Computed values

* (021)-oriented BO₆Sc₃ surface in Pnma: HSE06, as a correction to r2SCAN+rVV10 (remark: about 2.1 eV less on a face of like energy) ionization energy I from DFT-HSE06 8.49 eV, depth of the HSE06 conduction band edge below the vacuum level at the most stable surface 2.31 eV
* (111)-oriented L12 Ir₃Zr surface: DFT-r2SCAN electron work function 4.70 eV
* Ag₂HgS₄Si in I4̄2m: the study of doping limits (r2SCAN, against HSE06's band edges) n-type pinning energy below the CBM 0.45 eV, p-type Fermi level limit above E_v 0.35 eV, doping limit (lesser of n-type and p-type) 0.35 eV
* pyrochlore Lu₂O₇Sn₂: DFT-r2SCAN mean linear thermal expansion coefficient at room temperature within the full quasi-harmonic approximation (r2SCAN) 9.8 ppm/°C, absolute ratio of negative- to positive-Grüneisen mode contributions to thermal expansion at room temperature, calculated with r²SCAN 0.00 % [expt.: linear thermal expansion coefficient 8.97 10⁻⁶/K (powder, 298 to 1273 K, high-temperature X-ray diffraction)]
* GeMn₃Ta₂ in P6₃/mmc: DFT-r2SCAN K_0 180 GPa
* AlNbO₄ in I4₁md: DFT-HSE06 calculated minimum direct band gap 3.76 eV, density 4.97 g/cm3, formation energy ΔE_cp relative to the most competing phases 77 meV atom⁻¹
* CdHg₂MgTe₄ in I4̄: r2SCAN+rVV10 density 6.34 g/cm3, formation energy ΔE_cp relative to the most competing phases 11 meV atom⁻¹, atomisation energy per atom 2.29 eV atom⁻¹
* α-RbN3 in I4/mcm: DFT-r2SCAN volume 18.6 Å³ per atom